According to MACE-MPA-0 (machine-learned potential), fluorite-type CrH2 (remark: not the ground state) has a compression modulus of 104 GPa.
According to PET-OMAD-S (machine-learned potential), Zr2Rh4AlBi in R-3m has a compression modulus of 148 GPa.
According to CHGNet 0.3.0 (machine-learned potential), beta-MgPd3 in Pm-3m, cubic has a compression modulus of 125 GPa.
When CdSe (P63mc) is measured, the bulk modulus is 55 GPa. According to revPBE+D3(BJ), zinc-blende CdSe in F-43m, cubic has a compression modulus of 52 GPa.
At the DFT (LDA) level, TlCaF3 in Pm-3m, cubic shows a compression modulus of 69 GPa.
Experiment gives Ti (α, P63/mmc) a bulk modulus of 108.4 GPa. According to DFT (PBEsol), Ti in Fm-3m, cubic has a compression modulus of 116 GPa.
As measured, SiC (β (cubic), F-43m) has a bulk modulus of 210 GPa. According to DFT (PBEsol), 2H-SiC in P63mc, hexagonal (started as wurtzite) has a compression modulus of 222 GPa.
At the PET-OMat-S (machine-learned potential) level, IrCu in R-3m, rhombohedral shows a compression modulus of 227 GPa.
According to SevenNet-l3i5 (machine-learned potential), TiMo3 in Cmmm, orthorhombic has a compression modulus of 219 GPa.
At the DFT (PBE) level, Rb2Mg2SbBi in P4mm, tetragonal shows a compression modulus of 19 GPa.
According to PET-OMAD-S+D3(BJ) (machine-learned potential), Rb2LuAgI6 in Fm-3m, cubic has a compression modulus of 24 GPa.
According to DFT (r2SCAN), AlBNP in P3m1, trigonal has a compression modulus of 177 GPa.
At the SevenNet-l3i5 (machine-learned potential) level, Li8GeO6 in R-3, rhombohedral shows a compression modulus of 95 GPa.
In the lab, InSe (phase not stated) shows a bulk modulus of 24 GPa. At the r²SCAN+rVV10+SOC level, β-InSe in P63/mmc shows a compression modulus of 28 GPa.
According to Stillinger-Weber (force field), Hg3Se2Te in P3m1, trigonal has a compression modulus of 47 GPa.
At the PET-MAD-S 1.6 (machine-learned potential) level, ordered Ta0.5Nb0.5C in P-6m2, hexagonal shows a compression modulus of 245 GPa.
In experiments on Sn (Fd-3m), the bulk modulus is 42.5 GPa (semiconducting form). According to GFN1-xTB (tight binding), alpha-Sn in Fd-3m, cubic has a compression modulus of 59 GPa.
According to DFT (PBE), AlPb2TaO6 in Amm2, orthorhombic has a compression modulus of 144 GPa.
At the PET-MAD-S 1.6 (machine-learned potential) level, zinc-blende Sn0.5Ge0.5 shows a compression modulus of 49 GPa.
Experiment gives GaN (P63mc) a bulk modulus of 210 GPa (isotropic average of measured elastic constants). According to DFT (LDA), zinc-blende GaN has a compression modulus of 202 GPa.
When InN (Fm-3m) is measured, the bulk modulus is 170 GPa (rocksalt). According to DFT (LDA), B1 InN has a compression modulus of 180 GPa.
At the DFT (LDA) level, BaCa2As2 in P-3m1, trigonal shows a compression modulus of 42 GPa.
At the PET-MAD-S 1.6 (machine-learned potential) level, HfZrTiN3 in P3m1, trigonal shows a compression modulus of 221 GPa.
According to DFT (PBEsol), La2Pd4Ga3Al3 in P6/mmm, hexagonal has a compression modulus of 115 GPa.